crystal & symmetry & case & theory & result & experiment \\
\hline
WC-type HfS & - & - & r2SCAN & lattice parameter a 3.393 Å; c-axis lattice parameter 3.434 Å; density ρ 10.21 g cm⁻³; average nearest-neighbor distance ⟨d$_{NN}$⟩ 2.605 Å; minimum pair distance r$_{min}$ around Hf sites 2.605 Å & a = 3.375, c = 3.435 Å (hexagonal) \\
Au1 Cu1 Hg1 S4 Si1 & No. 82 & - & r2SCAN & lattice parameter a 5.580 Å; c-axis lattice parameter 10.53 Å; density ρ 6.253 g cm⁻³; average nearest-neighbor distance ⟨d$_{NN}$⟩ 2.266 Å & - \\
Al5 As2 P2 Sb1 & No. 44 & - & r2SCAN & lattice parameter a 4.028 Å; lattice constant b 4.029 Å; c-axis lattice parameter 28.43 Å; density ρ 3.372 g cm⁻³; average nearest-neighbor distance ⟨d$_{NN}$⟩ 2.447 Å & - \\
alpha-N & No. 205 & under 2 GPa pressure & HSE06+D3 & lattice parameter a 5.141 Å; density ρ 1.369 g cm⁻³; average nearest-neighbor distance ⟨d$_{NN}$⟩ 1.101 Å & N2 (solid, Pa-3) at ambient pressure: density = 1.026 g/cm³ (solid at low temperature); N2 (α-N, Pa-3) at ambient pressure: a = 5.661 Å \\
Na2 O6 Te1 Ti1 & No. 148 & - & HSE06 & lattice parameter a 5.359 Å; c-axis lattice parameter 13.18 Å; density ρ 4.827 g cm⁻³; average nearest-neighbor distance ⟨d$_{NN}$⟩ 1.998 Å & - \\
Ba3 Lu4 O9 & No. 146 & - & r2SCAN & lattice parameter a 5.999 Å; c-axis lattice parameter 24.86 Å; density ρ 8.072 g cm⁻³; average nearest-neighbor distance ⟨d$_{NN}$⟩ 2.270 Å; minimum first-shell distance around O 2.161 Å; distance from O to its farthest first-shell neighbor 2.355 Å & a = 6.03, c = 24.753 Å \\
Cl4 Cu1 Ga1 & No. 82 & - & HSE06 & lattice parameter a 5.817 Å; c-axis lattice parameter 10.04 Å; density ρ 2.688 g cm⁻³; average nearest-neighbor distance ⟨d$_{NN}$⟩ 2.223 Å; average distance between Ga and its 4 nearest neighbours 2.196 Å & - \\
As3 Au4 Ba2 Ca2 P1 & No. 8 & under 3 GPa pressure & r2SCAN & lattice parameter a 18.24 Å; lattice constant b 4.415 Å; c-axis lattice parameter 7.651 Å; density ρ 8.303 g cm⁻³; average nearest-neighbor distance ⟨d$_{NN}$⟩ 2.763 Å; minimum first-shell distance around Ca 3.047 Å & - \\
Cs1 Nd1 S2 & No. 194 & under 3 GPa pressure & PBEsol & lattice parameter a 4.067 Å; c-axis lattice parameter 15.50 Å; density ρ 5.104 g cm⁻³; average nearest-neighbor distance ⟨d$_{NN}$⟩ 2.917 Å; minimum first-shell distance around S 2.768 Å; distance from S to its farthest first-shell neighbor 2.768 Å & Cs1 Nd1 S2 (P63/mmc) at ambient pressure: a = 4.205 Å \\
Al1 Ge1 Ta4 & No. 97 & - & r2SCAN & lattice parameter a 6.283 Å; c-axis lattice parameter 5.120 Å; density ρ 13.53 g cm⁻³; average nearest-neighbor distance ⟨d$_{NN}$⟩ 2.646 Å & - \\
L-Mg$_{2}$NF & - & biaxial ε$_{∥}$ = -1%, (110) plane & PBEsol & lattice parameter a 4.169 Å; c-axis lattice parameter 9.916 Å; density ρ 3.146 g cm⁻³; average nearest-neighbor distance ⟨d$_{NN}$⟩ 2.114 Å; minimum first-shell distance around Mg 2.114 Å; distance from Mg to its farthest first-shell neighbor 2.124 Å & unstrained Mg2NF (tetragonal, I41/amd): a = 4.186, c = 10.042 Å (powder X-ray diffraction), density = 3.07 g/cm³ (X-ray density, powder X-ray diffraction) \\
TiSn2Se6 & R-3 & - & rVV10 & lattice parameter a 6.756 Å; c-axis lattice parameter 17.49 Å; density ρ 5.471 g cm⁻³; average nearest-neighbor distance ⟨d$_{NN}$⟩ 2.656 Å & - \\
Ga7AlAs7Sb & R3m & - & r2SCAN & lattice parameter a 4.051 Å; c-axis lattice parameter 79.38 Å; density ρ 5.128 g cm⁻³; average nearest-neighbor distance ⟨d$_{NN}$⟩ 2.463 Å & - \\
Au2 Cl1 Cs3 & No. 123 & - & r2SCAN & lattice parameter a 4.208 Å; c-axis lattice parameter 12.84 Å; density ρ 6.047 g cm⁻³; average nearest-neighbor distance ⟨d$_{NN}$⟩ 3.639 Å; average distance between Cl and its 8 nearest neighbours 3.604 Å & - \\
In1 Sn1 & No. 123 & under 3 GPa pressure & PBEsol & lattice parameter a 3.132 Å; c-axis lattice parameter 5.051 Å; density ρ 7.827 g cm⁻³; average nearest-neighbor distance ⟨d$_{NN}$⟩ 3.132 Å; minimum first-shell distance around Sn 3.132 Å; distance from Sn to its farthest first-shell neighbor 3.359 Å & - \\
Al1 Ca3 O1 & No. 221 & - & r2SCAN & lattice parameter a 4.823 Å; density ρ 2.416 g cm⁻³; average nearest-neighbor distance ⟨d$_{NN}$⟩ 2.611 Å & - \\